Calculated properties

When the mercury zinc telluride HgZn₂Te₃ (space group #9) is calculated with r2SCAN+rVV10, the magnetic moment is 0.0 μ_B/atom.

We ran DFT (r2SCAN) on RbBaFe3O6 (space group C2221) and found that its magnetic moment is 0.0 μ_B/atom.

When ScIBr (space group #160) is calculated with r2SCAN+rVV10 (remark: the magnetic order is undecided), the magnetic moment is 0.3 μ_B/atom.

When the hafnium vanadium germanide Hf₆V₂Ge (space group #187) is calculated with DFT (r2SCAN), the magnetic moment is 0.0 μ_B/atom.

We ran r2SCAN+rVV10 on the gallium bromide Ga₃Br₅ (space group #1) and found that its magnetic moment is 0.0 μ_B/atom.

We ran r2SCAN+rVV10 on the platinum tin oxide PtSn₃O₅ (space group #6) and found that its magnetic moment is 0.0 μ_B/atom.

When the nickel cobalt tin oxide NiCo₂SnO₆ (space group #12) is calculated with r2SCAN+U+rVV10 (remark: the magnetic order is undecided), the magnetic moment is 0.4 μ_B/atom.

When Tb6CrBiTe (space group P-6) is calculated with DFT (r2SCAN) (remark: 4f moments left out), the magnetic moment is 0.1 μ_B/atom.

We ran r2SCAN+rVV10 on the copper hafnium oxide Cu₂HfO₄ (space group #88) and found that its magnetic moment is 0.0 μ_B/atom.

When the zirconium titanium manganese germanide ZrTiMn₂Ge₂ (space group #26) is calculated with DFT (r2SCAN), the magnetic moment is 0.0 μ_B/atom.

When iron platinum (space group #74) is calculated with DFT (r2SCAN), the magnetic moment is 1.8 μ_B/atom. In experiments on FePt (P4/mmm), the saturation moment per atom is 1.7 μB (magnetization).

When SrSc₂SiO₆ (space group #129) is calculated with DFT (r2SCAN), the magnetic moment is 0.0 μ_B/atom.

We ran r2SCAN+rVV10 on GeSi₂P₄ (space group #121) and found that its magnetic moment is 0.0 μ_B/atom.

We ran DFT (r2SCAN) on the calcium ruthenium oxide CaRuO₄ (space group #60) and found that its magnetic moment is 0.0 μ_B/atom.

When Cu5Si2 (space group P21/m) is calculated with DFT (r2SCAN), the magnetic moment is 0.0 μ_B/atom.

When Mn₄IrSi₃N₈ (space group #81) is calculated with DFT (r2SCAN), the magnetic moment is 0.1 μ_B/atom.

We ran DFT (r2SCAN) on Cs3Fe2Br9 (space group R-3c) and found that its magnetic moment is 0.0 μ_B/atom.

When the titanium zinc carbide Ti₃ZnC₂ (space group #194) is calculated with DFT (r2SCAN), the magnetic moment is 0.0 μ_B/atom.

When ZnRh₂SiS₆ (space group #44) is calculated with r2SCAN+rVV10, the magnetic moment is 0.0 μ_B/atom.

When K2MnCl6 (space group Fm-3m) is calculated with hybrid DFT (HSE06), the magnetic moment is 0.0 μ_B/atom.

When the silver gold silicide Ag₅Au₃Si₂ (space group #123) is calculated with DFT (r2SCAN), the magnetic moment is 0.0 μ_B/atom.

We ran DFT (r2SCAN) on zinc titanium nitride (space group #8) and found that its magnetic moment is 0.0 μ_B/atom.

We ran r2SCAN+U on the magnesium nickel zirconium oxide MgNiZrO₄ (space group #13) and found that its magnetic moment is 0.0 μ_B/atom.

When iron germanide (space group #119) is calculated with DFT (r2SCAN), the magnetic moment is 0.0 μ_B/atom. In the lab, FeGe (cubic B20, P213) shows a saturation moment per atom of 0.5 μB.

When the tin ruthenium selenide SnRu₂Se₄ (space group #1) is calculated with r2SCAN+rVV10, the magnetic moment is 0.0 μ_B/atom.

When Ta₂ON₂ (space group #63) is calculated with DFT (r2SCAN), the magnetic moment is 0.0 μ_B/atom.

When the barium hafnium iridium oxide Ba₂HfIrO₆ (space group #194) is calculated with DFT (r2SCAN), the magnetic moment is 0.0 μ_B/atom.

When Mn2Zn (space group I4/mmm) is calculated with DFT (r2SCAN), the magnetic moment is 0.0 μ_B/atom.

We ran DFT (r2SCAN) on the Th-Sc-Ni compound ThScNi (space group #46) and found that its magnetic moment is 0.0 μ_B/atom.

When B19 VPt (space group Pmma) is calculated with DFT (r2SCAN), the magnetic moment is 0.0 μ_B/atom.

When Y2MgPdO5 (space group P42/mmc) is calculated with DFT (r2SCAN), the magnetic moment is 0.0 μ_B/atom.

We ran r2SCAN+rVV10 on ZrSbAs (space group Pnnm) and found that its magnetic moment is 0.0 μ_B/atom.